Computed values

formula, space group, system, method, result, lab value
scandium aluminum oxide (ScAlO₃), "R32, no. 155", +0.75% (11-20) biaxial strain, MACE-MPA-0+D3(BJ) (machine-learned potential), cell volume per atom 10.2 Å^3/atom, "unstrained ScAlO3 (Pnma): volume 9.30 Å³/atom (293 K, diffraction)"
GaAl₃PAs₃, "Cm, no. 8", -, DFT-PBE, cell parameter a 13.31 angstrom; unit-cell edge length b 4.018 angstrom; unit cell dimension c 6.951 angstrom; crystallographic density Dx 3.687 g/cm3; average nearest-neighbor distance 2.435 angstrom; conventional unit-cell parameter β 100.1 degrees, -
TaPt₃SSe₇, "P3m1, no. 156", -, rev-vdW-DF2, D(E) averaged from about 0.4 eV below to about 0.4 eV above EF 0.321 states/eV per atom, -
intermetallic TiRuAgAl, "F-43m, no. 216", -, PET-OMAD-S (machine-learned potential), cell volume per atom 14.7 Å^3/atom, -